Zn3SSeTe [P3m1]
functional: Stillinger-Weber (force field)
remark: without LO-TO splitting
ω_max(Γ): 441 1/cm

Ti3NbSi4 [Pmmm], under biaxial strain of +1.5% in the (100) plane
functional: DFT (PBE)
cell length a: 3.538 angstrom
b: 4.471 angstrom
unit-cell edge length c: 7.696 angstrom
density ρ: 4.759 g/cc
mean nearest-neighbor separation: 2.606 angstrom
shortest Si–neighbor distance in the first coordination shell: 2.589 angstrom

La2NP [R-3m]
functional: PW91
remark: doubtful
electronic density of states near the Fermi level (within about 0.2 eV): 0.122 states/eV per atom

PZT 50/50 [P4mm]
functional: DFT (PBEsol)
formation enthalpy: -2.48 eV/atom

cubic cesium hexafluoroaluminate
functional: hybrid DFT (HSE06)
calculated energy gap: 8.72 eV

HfTiC2 [P4/mmm]
functional: PET-OMat-S (machine-learned potential)
remark: without LO-TO splitting
ω_max(Γ): 632 1/cm

Cs6OBr4 [R-3c], under biaxial strain of -0.8% in the (0001) plane
functional: HSE06+D3(BJ)
calculated direct band gap: 2.925 eV

HfSi5N8 [Pm]
functional: DFT (PBEsol)
calculated energy gap: 2.90 eV

NiPdGe4 [R-3m]
functional: LAK
remark: doubtful: it includes the strain energy of another functional's geometry
formation enthalpy: 0.00 eV/atom

InGaSeTe [R3m], +1.2% biaxial strain in the (0001) plane
functional: PET-OMat-S+D3(BJ) (machine-learned potential)
remark: without LO-TO splitting
ω_max(Γ): 245 1/cm

Cr3Se4, 2D slab, ε_xx = +2%, other strain components zero, x ∥ shortest lattice vector
functional: SevenNet-0 (machine-learned potential)
strain-induced change in total energy: 1.837 meV per atom
σ_2D (uniaxial, tensile positive): 1.765 N/m

MoWS2Se2 [P-6m2], +1% uniaxial deformation along [1-100], cell otherwise fixed
functional: DFT (PBE)
electron effective mass: 0.62 m_0

ordered Sn0.5Si0.5O2 [P-42_1m]
functional: r2SCAN+D3(BJ)-ATM
modulus of rigidity (Hill average): 142.7 GPa
polycrystalline Young's modulus (Hill): 359.5 GPa
elastic stiffness coefficient c11: 330.2 GPa
elastic stiffness coefficient c12: 183.3 GPa
elastic stiffness coefficient c13: 171.1 GPa

V3HfO8 [Pm]
functional: PET-OMat-S (machine-learned potential)
volume per atom: 17.6 Å³/atom

FeAlP2S6, 2D slab, uniaxially strained by -1.2% along a shortest lattice vector
functional: DFT (PBEsol)
largest on-site spin moment: 2.647 μ_B
strain-induced change in total energy: 1.151 meV per atom
σ_2D (uniaxial, tensile positive): -0.955 N/m

Ni2FeMo [Pmmm], under biaxial strain of +3% in the (001) plane
functional: DFT (PBEsol)
volume per atom: 12.2 Å³/atom

cubic hafnium oxide
functional: HSE03
calculated direct band gap: 5.106 eV
experiment: HfO2 (phase not stated): smallest direct gap = 5.9 eV

Ga4In4N3As5 [P3m1]
functional: DFT (PBE)
electronic density of states near the Fermi level (within about 0.4 eV): 0.093 states/eV per atom

Be [P63/mmc], -0.8% biaxial strain in the (0001) plane
functional: AM05
remark: doubtful; without LO-TO splitting
ω_max(Γ): 815 1/cm

Mn3Fe2Ni5 [P4/mmm]
functional: DFT (PBE)
electronic density of states near the Fermi level (within about 0.2 eV): 0.927 states/eV per atom
spin polarization around the Fermi energy: -64.10 %
largest on-site spin moment: 3.481 μ_B

TiSiC2 [P63mc], at 12 GPa
functional: CHGNet 0.3.0 (machine-learned potential)
remark: without LO-TO splitting
ω_max(Γ): 803 1/cm

cobalt chromite [F-43m], under biaxial strain of -0.75% in the (111) plane
functional: DFT (r2SCAN)
volume per atom: 10.3 Å³/atom
experiment: unstrained CoCr2O4 (Fd-3m): volume = 10.34 Å³/atom (diffraction)

AlMoTiC [P-3m1], under biaxial strain of +3% in the (0001) plane
functional: DFT (PBEsol)
lowest zone-center optical phonon frequency (negative if imaginary): 94.26 1/cm

HfZrS2Se2 [P3m1], +2.4% biaxial strain in the (0001) plane
functional: GW (G0W0@PBE)
calculated direct band gap: 1.875 eV

LiNbO3 [C2/m]
functional: DFT (PBEsol)
hole eff. mass (directional harmonic avg.): 1.484 m_0

ordered Ge0.5Si0.5O2 [I4_1md]
functional: TPSS
calculated energy gap: 3.53 eV

ZrTa2C3 [C2/m]
functional: DFT (PBE)
volume per atom: 11.8 Å³/atom

CuAu-ordered InGaSb2 [P-4m2], +0.5% biaxial strain in the (001) plane
functional: DFT (LDA)
cell length a: 4.433 angstrom
unit-cell edge length c: 6.205 angstrom
density ρ: 5.830 g/cc
mean nearest-neighbor separation: 2.677 angstrom
shortest Ga–neighbor distance in the first coordination shell: 2.648 angstrom
longest Ga bond length in the first coordination shell: 2.648 angstrom

AlInPAs [P3m1]
functional: PET-MAD-S 1.6+D3(BJ) (machine-learned potential)
compression modulus: 68 GPa

tin monoxide [Cmc2_1], under an applied pressure of 2 GPa
functional: HSE06@PBE
calculated direct band gap: 2.182 eV
experiment: SnO (P4/nmm) at ambient pressure: smallest direct gap = 2.27 eV

ZnC2S4 [P21/c]
functional: r2SCAN+D3(BJ)
shortest S–neighbor distance in the first coordination shell: 1.676 angstrom
longest S bond length in the first coordination shell: 1.686 angstrom

SnZr2Ba3O9 [Cmmm]
functional: SevenNet-l3i5 (machine-learned potential)
formation enthalpy: -2.90 eV/atom